Computed values

r²SCANh predicts that Sr2CaB6O12 in R-3 (same cell size and shape as Ba2CaB6O12) has a calculated lowest direct band-gap energy E_dir of 6.606 eV and a median energy of optical transitions of 12.90 eV.
BLYP+D3(BJ) gives ordered In0.5Ga0.25Al0.25N in Amm2 (+0.5% [100] uniaxial strain) a calculated lowest direct band-gap energy E_dir of 0.991 eV.
r²SCAN gives Tl3SeO3F3 in R3 (same cell size and shape as Tl3TeO3F3) a calculated lowest direct band-gap energy E_dir of 2.339 eV.
HSE predicts that CaHF (calcium fluoride hydride) in Pmmn has a calculated lowest direct band-gap energy E_dir of 3.824 eV and a median energy of optical transitions of 11.02 eV.
Experimentally, KSrCO3F (P-6m2) has an optical gap of 6.36 eV (single crystal, UV transmission cut-off wavelength). HSE06@PBE gives KSrCO3F in P-6m2 a calculated lowest direct band-gap energy E_dir of 5.998 eV.
DD-r²SCANH predicts that SrGeP2O8 in C2/m (biaxially strained by +1.2% in the (001) plane) has a calculated lowest direct band-gap energy E_dir of 8.636 eV and a median energy of optical transitions of 16.78 eV.
HSE predicts that MgCN2 (magnesium carbodiimide) in R-3m (biaxially strained by -1.5% in the (11-20) plane) has a calculated lowest direct band-gap energy E_dir of 5.807 eV, a directionally averaged hole effective mass (harmonic mean) of 1.111 mₑ, a total energy per atom referenced to zero strain of 4.625 meV/atom and a mean in-plane stress (negative in compression) of -4.596 GPa.
HSE predicts that Cd4In2AsPN8 in Pm (same cell size and shape as Zn4In2AsPN8) has a calculated lowest direct band-gap energy E_dir of 2.116 eV.
DD-RSH-CAM predicts that CH4N2Se in Pnma (on the lattice of CH4N2S) has a calculated lowest direct band-gap energy E_dir of 5.617 eV.
HSE predicts that LiCdInSe3 in Cm (+2% biaxial strain in the (010) plane) has a calculated lowest direct band-gap energy E_dir of 1.902 eV, a directionally averaged hole effective mass (harmonic mean) of 0.464 mₑ, a total energy per atom referenced to zero strain of 4.431 meV/atom and a mean in-plane stress (negative in compression) of 1.286 GPa.
HSE03 gives ordered AlP0.8Sb0.2 in R3m (+1.5% uniaxial deformation along [0001], cell otherwise fixed) a calculated lowest direct band-gap energy E_dir of 1.283 eV.
TM gives ordered CaSrSi0.5Ge0.5 in P-4m2 (P = 1.5 GPa) a calculated lowest direct band-gap energy E_dir of 0.299 eV.
HSE gives Cs2HgPo2 in C2/m a calculated lowest direct band-gap energy E_dir of 1.794 eV.
B1WC gives Ba2LaNbO6 in C2/m (+3% uniaxial strain along [010]) a calculated lowest direct band-gap energy E_dir of 4.556 eV.
MN15 gives NaCaLuH6 in P-6 a calculated lowest direct band-gap energy E_dir of 6.565 eV.
As measured, Sr2YTaO6 (P21/c) has a band gap of 4.7 eV (powder, diffuse reflectance). HSE predicts that double perovskite strontium yttrium tantalate has a calculated lowest direct band-gap energy E_dir of 5.479 eV.
PBEsol+D3 gives BaBi2Al2O7 in R32 (-3% uniaxial strain along [0001]) a calculated lowest direct band-gap energy E_dir of 3.404 eV.
MGGAC gives ordered GaP0.25As0.25Sb0.5 in I-42m (same cell size and shape as In4PAsSb2) a calculated lowest direct band-gap energy E_dir of 0.188 eV.
GW (G0W0 from HSE06) predicts that Bi2Si3O9 in P63/m (at 4 GPa) has a calculated lowest direct band-gap energy E_dir of 5.965 eV.
HSE predicts that Rb2PdH6 in Fm-3m (biaxially strained by +1% in the (001) plane) has a calculated lowest direct band-gap energy E_dir of 4.535 eV, a total energy per atom referenced to zero strain of 0.282 meV/atom and a mean in-plane stress (negative in compression) of 0.257 GPa.
HSE predicts that Pb2MgSi2O7 in P-421m (on the lattice of Ca2MgSi2O7) has a calculated lowest direct band-gap energy E_dir of 3.785 eV.
HSE predicts that PbZnTe2 in P3m1 (same cell size and shape as HgZnTe2) has a calculated lowest direct band-gap energy E_dir of 1.206 eV.
Measurements on unstrained GeO2 (rutile, P42/mnm) find a band gap of 4.6 eV (single crystal, spectroscopic ellipsometry). B3PW91 predicts that α-cristobalite germanium(IV) oxide (-2.4% uniaxial deformation along [110], cell otherwise fixed) has a calculated lowest direct band-gap energy E_dir of 5.574 eV.
HSE predicts that ordered Cu2CdGeSe0.5S0.5Te3 in Cm (biaxially strained by +3% in the (001) plane) has a calculated lowest direct band-gap energy E_dir of 0.615 eV, a total energy per atom referenced to zero strain of 15.19 meV/atom and a mean in-plane stress (negative in compression) of 2.848 GPa.
HSE predicts that ordered ZnSe0.2Te0.8 in I-4m2 has a calculated lowest direct band-gap energy E_dir of 2.031 eV, a Hill-averaged shear modulus GH of 25.01 GPa, an aggregate Young's modulus Y (VRH) of 64.30 GPa, an elastic stiffness coefficient c11 of 89.18 GPa, an elastic stiffness coefficient c12 of 22.30 GPa and an elastic stiffness coefficient c13 of 38.96 GPa.
PBE0 gives NaAuH2S2 in Pm (on the lattice of NaAgH2S2) a calculated lowest direct band-gap energy E_dir of 2.678 eV.
DD-r²SCANH gives C4H3N3 in Pc a calculated lowest direct band-gap energy E_dir of 7.498 eV.
HSE gives ordered Mg0.5Zn0.5S0.875Se0.125 in P3m1 (biaxially strained by +1.5% in the (10-10) plane) a calculated lowest direct band-gap energy E_dir of 2.928 eV, a total energy per atom referenced to zero strain of 3.357 meV/atom and a mean in-plane stress (negative in compression) of 1.619 GPa.
HSE12s predicts that Sn3Cd3SSe5 in P3m1 has a calculated lowest direct band-gap energy E_dir of 1.199 eV.
r²SCAN+D3(BJ) predicts that La2GeBr2 in P-3m1 (+3.38% shear deformation between [1-100] and [11-20]) has a calculated lowest direct band-gap energy E_dir of 0.525 eV.
DSH predicts that ordered MgSn0.5Si0.5N2 in I-4 (biaxially strained by -4.5% in the (001) plane) has a calculated lowest direct band-gap energy E_dir of 4.457 eV.
HSE predicts that Lu4ZrSn3O14 in R-3m (same cell size and shape as Lu4Sn3GeO14) has a calculated lowest direct band-gap energy E_dir of 5.022 eV.